First-principles data

Compound & Space group & System & Theory & Remark & Volume [Å^3/atom] & lab value \\
\hline
rhombohedral AgBiSe2 & R-3m & +3.6% uniaxial strain along [11-20] & PBEsol & - & 24.0 & unstrained AgBiSe2 (R-3m): volume = 24.77 Å³/atom (diffraction) \\
NaCuCdTe2 & P-4m2, no. 115 & - & SCAN & - & 28.1 & - \\
In2NSb & Cm & -1.2% uniaxial strain along [100] & PBEsol & - & 23.1 & - \\
ordered Sn0.4Ge0.3Si0.3 & Imm2, no. 44 & uniaxial strain ∥ [001]: +0.75% & PBE & - & 27.5 & - \\
ordered Al0.75In0.25P & P-43m, no. 215 & (001) in-plane biaxial strain of +0.5% & PBEsol & - & 21.7 & - \\
SnGeN2 & Ima2 & -2.25% biaxial strain in the (001) plane & PBEsol & - & 13.3 & - \\
rock-salt InAs & Fm-3m & - & LDA & - & 22.2 & InAs (F-43m): volume = 27.79 Å³/atom (diffraction) \\
Pb2SbTaO6 & Pmm2, no. 25 & under 1.5 GPa pressure & MACE-MPA-0 (machine-learned potential) & doubtful: it relaxed to a cell whose proportions differ from the given one's by over 8% & 16.1 & - \\
rock-salt TiN & Fm-3m & +1.5% biaxial strain in the (001) plane & PET-OMAD-S (machine-learned potential) & - & 9.5 & unstrained TiN (Fm-3m): volume = 9.49 Å³/atom (diffraction) \\
ordered Si2.5Sn0.5C2 & R3m, no. 160 & - & PBEsol & - & 13.8 & - \\
Sb7GaP4As4 & Pmm2, no. 25 & - & PET-OMAD-S (machine-learned potential) & - & 23.1 & - \\
ScHO2 & Cmc21, no. 36 & - & CHGNet 0.3.0+D3(BJ) (machine-learned potential) & - & 10.5 & - \\
TiNF & F-43m, no. 216 & - & PBEsol & - & 9.7 & - \\
MnFe & P4/mmm, no. 123 & (100) in-plane biaxial strain of -4.5% & MEAM (force field) & - & 11.6 & - \\
CsRbAg2F6 & P4/mmm, no. 123 & P4/mmm chemical order, 33% hetero-pairs & PBEsol & doubtful: the cells may differ in a second way, such as a distortion that only some of them made, so their differences needn't come from the stated change & 16.6 & - \\
Ga3AlN2P2 & Cm & - & PBEsol & - & 15.2 & - \\
BaBrI & F-43m & at 4 GPa & PET-OMAD-S+D3(BJ) (machine-learned potential) & - & 35.3 & - \\
Ag2Li4BiSb & P4/nmm, no. 129 & uniaxial strain ∥ [100]: -1% & LDA & - & 16.8 & - \\
rock-salt VC & Fm-3m & - & PBEsol & - & 8.7 & volume = 9.14 Å³/atom (diffraction) \\
WRuO4 & P-6m2, no. 187 & - & PBE+D3(BJ) & - & 11.6 & - \\
Cd2Hg2S3Se & Pmm2, no. 25 & - & PET-MAD-S 1.6+D3(BJ) (machine-learned potential) & - & 26.2 & - \\
K2PdCl4 & P4/mmm & +3.6% biaxial strain in the (100) plane & r2SCAN & - & 30.8 & unstrained K2PdCl4 (P4/mmm): volume = 28.77 Å³/atom (diffraction) \\
MnZn & Pm-3m, no. 221 & - & CHGNet 0.3.0 (machine-learned potential) & - & 14.0 & volume = 14.47 Å³/atom (diffraction) \\
HfO2 & P42/nmc & at 4 GPa & PBEsol & - & 10.6 & HfO2 (P21/c) at ambient pressure: volume = 11.53 Å³/atom (diffraction) \\